Simulation summary

MoTa [Cmmm, #65], (100) surface, 9.6 Å thick film by SevenNet-0 (machine-learned potential) -> surface energy 2.8 J/m^2
GaRu3 [P63/mmc, #194], Si replacing Ga (Si_{Ga}), 1 in every 6 substituted by DFT (PBE) -> a-axis lattice constant 5.449 Å, cell length c 4.338 Å, mean dopant–neighbour distance over the 12 closest atoms 2.659 Å, ΔV_atom/V_atom -0.632 %
Al3PAs2 [Imm2, #44], Te replacing As (Te_{As}), 1 in every 10 substituted by DFT (PBE) -> substitutional energy 1.2 eV
cadmium diarsenide (CdAs2) [I4122, #98] by PET-OMat-S+D3(BJ) (machine-learned potential) -> elastic stiffness c44 30.99 GPa, Voigt-Reuss-Hill Poisson ratio ν_VRH 0.313
Mg2SrCO [P3m1, #156], (11-20) surface, 7.5 Å thick film by DFT-LDA -> electron work function 3.1 eV
chalcopyrite zinc tin phosphide [I-42d, #122], (110) surface, 7.9 Å thick film by HSE06@PBE -> CBM depth below vacuum 4.3 eV [experimental value: ZnSnP2 (chalcopyrite, I-42d): electron affinity 4.25 eV]
HAlO2 [Cmc21, #36], nanosheet, 2L by PBE+D3(BJ) -> CBM depth below vacuum 1.3 eV
GaAl2Li3S6 [C2, #5] by PBE+D3(BJ) -> mean clamped-ion dielectric constant 5.134
Ge2N2O [Cmc21, #36] by PBE+D3(BJ) (remark: doubtful: it includes the strain energy of another functional's geometry) -> formation enthalpy -0.5 eV/atom
NiCoHfSi2 [I-4m2, #119], (100) surface, 3.7 Å thick film by DFT (PBEsol) -> electron work function 4.4 eV
chalcopyrite silver indium telluride, (110) surface, 4.5 Å thick film by DFT (PBE) -> CBM depth below vacuum 3.9 eV
In2TeSe [R3m] by PBE+D4 -> lowest Γ-point phonon frequency excluding acoustic modes (imaginary reported as negative) 35.26 cm⁻¹
Zr2Au [I4/mmm, #139], (001) surface, 17.1 Å thick film by DFT-LDA -> electron work function 4.2 eV
NbSc [P-6m2, #187], (11-20) surface, 9.2 Å thick film by DFT (PBE) -> electron work function 3.1 eV
Zn2HgS2Se [Imm2, #44] by PET-OMAD-S (machine-learned potential) -> modulus of rigidity (Hill average) 25.37 GPa, VRH-averaged elastic modulus E 67.39 GPa
cesium triiodide (CsI3) [Pnma, #62], Ba replacing Cs (Ba_{Cs}), x_Ba = 12.5% by DFT (PBE) -> a-axis lattice constant 11.35 Å, unit-cell parameter b 7.170 Å, cell length c 10.29 Å, mean dopant–neighbour distance over the 10 closest atoms 3.901 Å, ΔV_atom/V_atom -2.201 %
germanium disulfide-II, (110) surface, 11.8 Å thick film by DFT (PBEsol) -> surface energy 0.6 J/m^2
BAlAsSb [P3m1], (11-20) surface, 5.6 Å film by DFT (PBEsol) -> ⟨d_NN⟩ 2.172 Å, film thickness t from the outermost nuclear positions 4.709 Å, minimum distance between any two atoms 1.720 Å
WSSe [R3m, #160] by HSE06@PBE -> theoretical minimum direct energy gap 2.315 eV [experimental value: WSSe (alloy, P63/mmc): optical gap 1.77 eV (1 layer, micro-photoluminescence peak)]
MgCd3O4 [Amm2], (010) surface, 8.6 Å film by hybrid DFT (HSE06) -> theoretical band gap 1.9 eV
niobium dioxide (NbO2) [P63/mmc, #194], nanosheet, layer number N = 1 by DFT (r2SCAN) -> electron work function 7.2 eV
MoSSe [P-3m1, #164], nanosheet, 3L by rVV10 -> theoretical band gap 0.7 eV [experimental value: MoSSe (Janus 1H monolayer, P3m1): optical gap 1.75 eV (monolayer, 77 K, photoluminescence)]
rock salt cesium fluoride [Fm-3m, #225], neutral vacant Cs site (Va_{Cs}), 32-atom supercell by DFT (PBEsol) -> net spin magnetization integrated over the cell 0.972 μ_B, maximum atom-resolved spin moment 0.073 μ_B
scandium aluminate (ScAlO3) [R32, #155] by MACE-MPA-0 (machine-learned potential) -> compression modulus 190 GPa [experimental value: ScAlO3 (Pnma): bulk modulus 218 GPa (isothermal equation of state from diffraction to 5.2 GPa)]
InPd2Sr2 [P-1, #2], Ag replacing In (Ag_{In}), 1 in every 6 substituted by DFT (PBEsol) -> substitutional energy 0.9 eV
Ni3Pt2 [C2/m, #12], (001) surface, 8.4 Å thick film by DFT (PBE) -> electron work function 4.8 eV
ZnLi2Ge [F-43m, #216], (110) surface, 10.8 Å thick film by DFT (PBEsol) -> surface energy 0.8 J/m^2
RuO2 [P42/mnm], (001) surface, 7.7 Å film by WC -> N(E) within ~0.2 eV of E_F 0.486 states/eV per atom
TiMoN2 [P-3m1], (10-10) surface, 4.9 Å film by DFT-LDA -> N(E) within ~0.2 eV of E_F 0.522 states/eV per atom
RbO3Br [R3m, #160] by SevenNet-l3i5 (machine-learned potential) -> V/N 20 Å³/atom
barium tungstate (BaWO4) [I41/amd, #141] by DFT (PBEsol) -> theoretical band gap 4.5 eV
lithium tetrabromoaluminate (LiAlBr4) [Cmmm, #65], neutral vacant Li site (Va_{Li}), 48-atom cell, chemical potentials of the pure elements by revPBE (remark: doubtful: it includes the strain energy of another functional's geometry) -> energy of formation 3.3 eV